r2SCAN+rVV10 predicts that K2MgGeS4 (I-42m) has a total magnetic moment per atom of 0.0 μB/atom. r2SCAN+rVV10 predicts that RbTe6 (Cmmm) has an average volume per atom of 37 Å3/atom. r2SCAN+U gives CoPdCl6 (R-3) an average volume per atom of 21 Å3/atom. r²SCAN predicts that OsAsTe (P21/c) (no spin) has a calculated band-gap energy of 0.5 eV. GGA-PBE predicts that Cs7GdO4S (R3) has a highest magnetic moment on any atom of 6.74 Bohr magnetons, a saturation magnetization of 0.17 T and an energy by which FM order is favored over the best competing order of 0.0 meV per magnetic atom. PBE+U predicts that KNiRuO4 (P-1) has an average volume per atom of 15 Å3/atom. r2SCAN+rVV10 predicts that Cu2CdO4 (P2/c) has a shear elastic modulus of 27 GPa and an E-modulus of 73 GPa. GGA-PBE predicts that LiBe2H5 (P21) has an enthalpy of formation of -0.1 eV per atom. r²SCAN predicts that Na2HgSnS4 (Pc) has an average volume per atom of 27 Å3/atom. GGA-PBE gives Gd7P3Se6 (P-31m) a highest magnetic moment on any atom of 6.91 Bohr magnetons, a saturation magnetization of 0.00 T and an energy by which FM order is favored over the best competing order of -5 meV per magnetic atom. GGA-PBEsol predicts that La5C2Te4 (I4/m) has a density of 6.60 g/cm³ and a D(EF) of 0.35 per eV per atom. When Mg2P2O7 (monoclinic, P21/c) is measured, the density is 3.06 g/cm³. r²SCAN predicts that thortveitite-type magnesium diphosphate has a density of 3.15 g/cm³, a formation energy with respect to competing phases of -20 meV per atom and an E_coh per atom of 5.50 eV per atom. r2SCAN+rVV10 predicts that PrThAsTe (P4/mmm) (remark: 4f levels left out) has a calculated band-gap energy of 0.0 eV. GGA-PBE gives NiCr2O7 (P21) a total magnetic moment per atom of 0.0 μB/atom. In experiments on GeTe (R3m), the bulk modulus is 38.7 GPa (rhombohedral, ceramic, 300 K, derived from ultrasonic sound velocities). r²SCAN predicts that α-GeTe (R3m) has a bulk modulus B of 32 GPa. r²SCAN gives Cr3OsO6(OH)2 (C2/m) an average volume per atom of 9 Å3/atom. Experiment gives ZrPt3 (Pm-3m) a volume of 15.88 Å³/atom (diffraction). r²SCAN gives L12 ZrPt3 (Pm-3m) an average volume per atom of 16 Å3/atom. r²SCAN predicts that K2Mn3O4 (Fddd) has an average volume per atom of 15 Å3/atom. r²SCAN gives BaLu3ZrN5 (R3m) a density of 9.49 g/cm³, a formation energy with respect to competing phases of 102 meV per atom and an E_coh per atom of 6.22 eV per atom. Experiment gives WTe2 (Pmn21) a formation enthalpy of -38 kJ/mol (single crystal, 298.15 K, fluorine combustion calorimetry). r2SCAN+rVV10 gives Td-tungsten telluride an enthalpy of formation of -0.1 eV per atom. HSEsol predicts that Ba3Ge7S17 (P1) has a calculated band-gap energy of 2.6 eV. HSE predicts that Tl2HgHfSe4 (I-42m) has a calculated band-gap energy of 1.7 eV. HSE predicts that YBiSe3 (R3m) has a calculated smallest direct band-gap energy Eg,dir of 1.57 eV. r2SCAN+U predicts that Cs3NiO2(O2)2 (C2/c) has a density of 3.99 g/cm³ and a formation energy with respect to competing phases of 22 meV per atom.